Simulation summary

VLiO2(11-20) surface (R-3m), 4.1 Å film / DFT (PBEsol) / calculated VBM–CBM gap: 0.00 eV
211 MAX phase vanadium aluminum carbide / DFT (PBE) / a-axis length: 2.906 Å / lattice constant c: 13.13 Å / density: 4.871 g/cm³ / average nearest-neighbour interatomic distance: 2.197 Å / shortest interatomic distance d_min: 2.015 Å [measured: a = 2.91, c = 13.14 Å (powder, XRD), density 4.81 g/cm³ (polycrystal)]
ZnHg4Te5 (Cm), antimony-for-tellurium substitution (Sb_Te) (site 5 of 5), 1 in 15 / DFT (PBE) / substitution energy E_sub: 0.83 eV
monoclinic rubidium tantalate (C2/m) / DFT-LDA (remark: doubtful: it includes the strain energy of another functional's geometry) / enthalpy of formation: -3.03 eV atom⁻¹
wolframite-type MgWO4 (P2/c), (001) surface, 7.4 Å film / DFT (PBEsol) / γ_surf: 1.32 J/m²
Sn2GeSeTe2(11-20) surface (P3m1), 4.3 Å film / DFT (r2SCAN) / E_vac − E_CBM: 3.81 eV
GaAlO3 (R-3), (0001) surface, 17.9 Å film / DFT (PBE) / ionization potential: 6.56 eV
Ti2ZrHfSi4 (Pm), arsenic-for-silicon substitution (As_Si) (site 3 of 4), 6.25% As / DFT (PBE) / electronic density of states near the Fermi level (within about 0.4 eV): 0.387 states/eV per atom
1T-HfSe2 (P-3m1), P substituting for Se, 1 in 18 / PBE+D3(BJ) / a-axis length: 3.702 Å / lattice constant c: 6.070 Å / average bond length at the dopant site (3 nearest neighbors): 2.525 Å / volume change per atom: -2.007 %
TiVS4 (P-3m1), Ga substituting for V, under -2.4% of biaxial strain in the (0001) plane, 1 in 4 / PBE+D3(BJ) / substitution energy E_sub: 2.61 eV
wurtzite gallium(III) phosphide, neutral phosphorus vacancy (V_P), 36-atom cell / DFT-LDA (remark: doubtful) / cell spin magnetic moment: 0.001 μB / largest local spin magnetic moment μ_spin: 0.000 μB
Al3GaInAs5(11-20) surface (R3m), 4.1 Å film / hybrid DFT (HSE06) / E_vac − E_CBM: 3.42 eV